compound & space group & functional & volume [Å³/atom] & experiment \\
\hline
BaCaGe & P4/nmm & DFT (r2SCAN) & 34 & - \\
cubic Ta3MnAl2C & Fd-3m, cubic & DFT (r2SCAN) & 14 & - \\
monoclinic Sr8RhGa2 & C2/m, monoclinic & DFT (r2SCAN) & 36 & - \\
tetragonal Mg4CoZn & I4/mcm, tetragonal & DFT (r2SCAN) & 19 & - \\
orthorhombic LaPd2Au3 & Imm2, orthorhombic & DFT (r2SCAN) & 19 & - \\
hexagonal YbHg2 & P6/mmm, hexagonal & DFT (r2SCAN) & 24 & YbHg2 (P-3m1): volume = 24.45 Å³/atom (diffraction) \\
tetragonal Sr2Au4Al3Ge & P-4m2, tetragonal & DFT (r2SCAN) & 21 & - \\
orthorhombic AgHgSI & P212121, orthorhombic & r²SCAN+rVV10 & 29 & AgHgSI (Pmma): volume = 29.06 Å³/atom (diffraction) \\
RbNbO3 & P-1 & DFT (r2SCAN) & 17 & volume = 17.27 Å³/atom (diffraction) \\
orthorhombic Ba3Sn4Bi4 & Immm, orthorhombic & r²SCAN+rVV10 & 36 & - \\
monoclinic BaH2Te2O8 & P21/c, monoclinic & DFT (r2SCAN) & 13 & volume = 12.87 Å³/atom (295 K, diffraction) \\
triclinic C13H13AgN2O2S & P-1, triclinic & r²SCAN+rVV10 & 10 & - \\